DFT results

| crystal | symmetry | method | mean atomic volume [Å³ per atom] | measured |
|---|---|---|---|---|
| lithium iodide (LiI) | P6_3mc | PBE+D3(BJ) | 31.1 | LiI (Fm-3m): volume 27.00 Å³/atom (diffraction) |